We ran vdW-DF3-opt2 on β-K2CrO4 (remark: without LO-TO splitting) and found that its highest phonon wavenumber at q = 0 (without LO–TO splitting) is 952 cm⁻¹. We ran B3LYP on chalcopyrite CdGeP2 (I-42d, no. 122) and found that its static k value is 13. In experiments on it, the static permittivity is 12.02 (chalcopyrite). When orthorhombic YNiGe3 (Cmmm, no. 65) is calculated with B3LYP, the lattice constant a is 4.125 angstrom, the b-axis length is 21.723 angstrom and the lattice parameter c is 4.155 angstrom. In experiments on it, a = 4.06, b = 21.529, c = 4.063 Å (SmNiGe3-type orthorhombic, powder XRD, on the paper's own axes). We ran HSE06, corrected for spin-orbit coupling on orthorhombic CsGdZnTe3 (Cmcm, no. 63) and found that its calculated bandgap energy is 1.9 eV. In experiments on it, the optical gap is 2.13 eV (at an unstated temperature, by optical absorption, on a single crystal).